First-principles data

According to r2SCAN, CdZn(SCN)4 (cadmium zinc thiocyanate) [C2, no. 5] has a formation energy per atom of 0.05 eV atom⁻¹.
At the r²SCAN+rVV10 level, MgBiSe2I [C2/m, no. 12] shows a formation energy per atom of -0.89 eV atom⁻¹.
At the r²SCAN+rVV10 level, RbClF2 [I4/mcm, no. 140] shows a formation energy per atom of -1.84 eV atom⁻¹.
At the r2SCAN level, Bi4Rh5Dy4 [P-43m, no. 215] shows a formation energy per atom of -0.79 eV atom⁻¹.
At the r²SCAN+rVV10 level, TlC2O2 [Fmmm] shows a formation energy per atom of -0.64 eV atom⁻¹.
At the r2SCAN level, Ag3Ca3Sb2P [P-62m, no. 189] shows a formation energy per atom of -0.80 eV atom⁻¹.
At the r2SCAN level, Nb2BSb [P63/mmc, no. 194] shows a formation energy per atom of -0.53 eV atom⁻¹.
According to r2SCAN, PtZrP [P-6m2, no. 187] has a formation energy per atom of -1.22 eV atom⁻¹.
At the r²SCAN+rVV10 level, NiCs2P2 [Cmcm, no. 63] shows a formation energy per atom of -0.61 eV atom⁻¹.
According to r2SCAN, KVO3 [Pbcm] has a formation energy per atom of -2.54 eV atom⁻¹. Measurements on it find a formation enthalpy of -1170 kJ/mol (orthorhombic).
According to r2SCAN, ScAsS [P4/nmm] has a formation energy per atom of -1.51 eV atom⁻¹.
According to rev-vdW-DF2, Mg2Ga2Se4S [P-3m1] has a formation energy per atom of -0.93 eV atom⁻¹.
According to r2SCAN, La2Hg6Cd8Zn3 [R-3m] has a formation energy per atom of -0.20 eV atom⁻¹.
According to r2SCAN, MgAs2P2 [P21/c, no. 14] has a formation energy per atom of -0.32 eV atom⁻¹.
At the r2SCAN level, cubic hafnium molybdate [P213, no. 198] shows a formation energy per atom of -2.55 eV atom⁻¹.
According to rev-vdW-DF2, SnBrF3 [P4/nmm, no. 129] has a formation energy per atom of -2.00 eV atom⁻¹.
At the r²SCAN+rVV10 level, VLiRb2O4 [Pc, no. 7] shows a formation energy per atom of -2.44 eV atom⁻¹.
According to r2SCAN, V2Pd3S8 [Pbam, no. 55] has a formation energy per atom of -0.67 eV atom⁻¹.
According to r²SCAN+rVV10, Zn2SrP2 [P-3m1, no. 164] has a formation energy per atom of -0.84 eV atom⁻¹.
According to r²SCAN+rVV10, orthorhombic calcium difluoride has a formation energy per atom of -4.26 eV atom⁻¹. In the lab, CaF2 (fluorite, Fm-3m) shows a formation enthalpy of -1228 kJ/mol (298.15 K).
According to LDA, MoTaKO6 [R3m, no. 160] has a formation energy per atom of -2.64 eV atom⁻¹.
According to r²SCAN+rVV10, SiP3OF2 [P1] has a formation energy per atom of -1.83 eV atom⁻¹.
According to r²SCAN+rVV10, defect chalcopyrite zinc selenogallate has a formation energy per atom of -0.76 eV atom⁻¹.
At the r2SCAN level, SnAlZnLi5 [R3m, no. 160] shows a formation energy per atom of -0.29 eV atom⁻¹.
According to r2SCAN, ThO2 (thorium(IV) oxide) [Pnma, no. 62] has a formation energy per atom of -4.06 eV atom⁻¹. Measurements on ThO2 (Fm-3m) find a formation enthalpy of -1227 kJ/mol (298.15 K, quoted from Huber et al.).
According to r2SCAN, BePtPd [P4/mmm, no. 123] has a formation energy per atom of -0.56 eV atom⁻¹.
According to HSE06+D3, AlTlSe2 [I4/mcm, no. 140] has a formation energy per atom of -0.84 eV atom⁻¹.
According to r2SCAN, InCdMg4 [P4/mmm, no. 123] has a formation energy per atom of -0.07 eV atom⁻¹.
According to r²SCAN+rVV10, RbH2I2Br [Imm2, no. 44] has a formation energy per atom of -0.60 eV atom⁻¹.
At the rev-vdW-DF2 level, WI4F2 [I4/mmm, no. 139] (no spin) shows a formation energy per atom of -0.90 eV atom⁻¹.
At the r2SCAN level, MnLiSb [R-3m, no. 166] shows a formation energy per atom of -0.48 eV atom⁻¹.
At the r²SCAN+rVV10 level, RbPbSb [Imm2] shows a formation energy per atom of -0.40 eV atom⁻¹.